Calculated properties

[DFT-PBEsol] tetragonal NiCo5Ta2Ti2 (P4mm): lattice parameter along the a axis = 3.009 Å, cell parameter along the c axis = 13.99 Å, mass density = 10.63 g cm⁻³, mean nearest-neighbour distance = 2.523 Å
[r2SCAN+D3(BJ)] monoclinic CuSe2O5 (copper diselenite) (C2/c), +1.5% biaxial strain in the (010) plane (remark: not the ground state): longest Se bond length in the first coordination shell = 1.841 Å, strain along the (010) plane normal = -1.220 %
[SevenNet-0 (machine-learned potential)] trigonal AuBNBr (P3m1) (remark: doubtful: it includes the strain energy of another functional's geometry): formation energy = 0.6 eV per atom
[DFT-PBEsol] L12 Fe3Ga (Pm-3m): lattice parameter along the a axis = 3.618 Å, mass density = 8.320 g cm⁻³, mean nearest-neighbour distance = 2.558 Å [measured: a = 3.679 Å (diffraction)]
[DFT-HSE06] rutile germanium dioxide: theoretical Eg (direct) = 3.535 eV [measured: optical gap 5.35 eV (rutile, direct-allowed transition)]
[DFT-r2SCAN] tetragonal Hf2ZrMg3O9 (P4/mmm): electron effective mass m* = 0.30 m₀
[DFT-r2SCAN] NaNbN2 (R-3m), +1% uniaxial strain along [1-100]: avg. transverse strain εT = -0.175 %
[DFT (LDA)] KCuZrS3 (Cmcm): theoretical bandgap = 0.5 eV [measured: optical gap 1.4 eV (at an unstated temperature, by diffuse reflectance, on a powder)]
[DFT-HSE06] TlGaTe2 (thallium gallium telluride), two-dimensional crystal: theoretical Eg (direct) = 1.276 eV
[DFT-PBEsol] KCl (potassium chloride): theoretical bandgap = 5.1 eV [measured: band gap 8.5 eV (NaCl type)]
[DFT-r2SCAN] hexagonal Co6WAl (P-6m2) (remark: doubtful): magnetic moment = 0.7 μB per atom
[PET-MAD-S 1.6 (machine-learned potential)] orthorhombic GeSiCSn (Pmm2), at 8 GPa: V/N = 17 Å3/atom
[PET-MAD-S 1.6 (machine-learned potential)] monoclinic YIn3Sc4N8 (Pm), +0.8% biaxial strain in the (001) plane: V/N = 12 Å3/atom
[DFT (LDA)] trigonal Ge2SSe3 (P3m1): V/N = 21 Å3/atom
[HSE03] monoclinic Ta2YTiO8 (C2): theoretical bandgap = 2.4 eV
[rev-vdW-DF2] trigonal Mo2STe3 (P-3m1), -0.75% biaxial strain in the (0001) plane: V/N = 23 Å3/atom
[DFT-PBEsol] Li2SrGa2 (I4/mmm), +3% biaxial strain in the (001) plane (remark: doubtful): minimum first-shell distance around Ga = 2.412 Å
[DFT-PBEsol] monoclinic GeSi3 (Cm): V/N = 21 Å3/atom
[DFT-r2SCAN] tetragonal NiPtHf2Ge2 (P-4m2): formation energy = -0.9 eV per atom
[DFT-PBEsol] monoclinic Ni4Ir4Ge3Si5 (Pm): formation energy = -0.5 eV per atom
[DFT-r2SCAN] cubic InAgK2F6 (Fm-3m) (remark: doubtful): direction-averaged hole mass mh (harmonic mean) = 2.042 m₀
[PET-OMat-S (machine-learned potential)] rhombohedral ZnK4P2 (R-3m), on the lattice of K4CdP2: lowest q = 0 optical phonon frequency ν_opt (minus sign if imaginary) = 53.51 cm^-1
[DFT-PBEsol] tetragonal lead titanate (P4mm): V/N = 13 Å3/atom [measured: volume 12.66 Å³/atom (90 K, diffraction)]
[DFT-r2SCAN] orthorhombic NiPdW2 (Pmmm): DOS near EF (about ±0.2 eV) = 0.882 states/eV per atom, mean carrier speed at the Fermi energy = 3.584 10⁵ m/s
[PBE+D3(BJ)] cubic BiTe (bismuth monotelluride) (Fm-3m): DOS near EF (about ±0.2 eV) = 0.789 states/eV per atom, mean carrier speed at the Fermi energy = 12.06 10⁵ m/s, total-energy difference E − E_P-3m1 = 116.1 meV per atom
[RPBE] MnRuO3 (R3c), +1% biaxial strain in the (0001) plane (remark: doubtful): magnetic moment = 0.6 μB per atom
[DFT-PBE] Ce2CoAgIn (Pmc21), +2% biaxial strain in the (100) plane: magnetic moment = 0.1 μB per atom
[SevenNet-0 (machine-learned potential)] FeB-type HfSi (Pnma), -1% uniaxial strain along [100]: V/N = 17 Å3/atom [measured: unstrained HfSi (Pnma): volume 16.97 Å³/atom (diffraction)]
[PET-MAD-S 1.6 (machine-learned potential)] Pb2CdSeTe2 (I4mm), +3% biaxial strain in the (001) plane: strain energy = 15.47 meV per atom, direction-averaged in-plane stress σip (positive for tension) = 2.445 GPa
[DFT (LDA)] hexagonal Co3Ti3GeSi2 (P-6), +1.2% uniaxial strain along [1-100]: lattice parameter along the a axis = 6.013 Å, cell parameter along the c axis = 3.614 Å, mass density = 6.638 g cm⁻³, mean nearest-neighbour distance = 2.377 Å, minimum first-shell distance around Si = 2.288 Å, longest Si bond length in the first coordination shell = 2.568 Å
[DFT-PBEsol] trigonal AlGa3P4 (P3m1), +2% uniaxial strain along [0001], other dimensions held (remark: without LO-TO splitting): top zone-centre optical mode = 428 cm^-1
[DFT-PBE] rhombohedral Nb2CN (R-3m), -2.25% biaxial strain in the (0001) plane: theoretical bandgap = 0.0 eV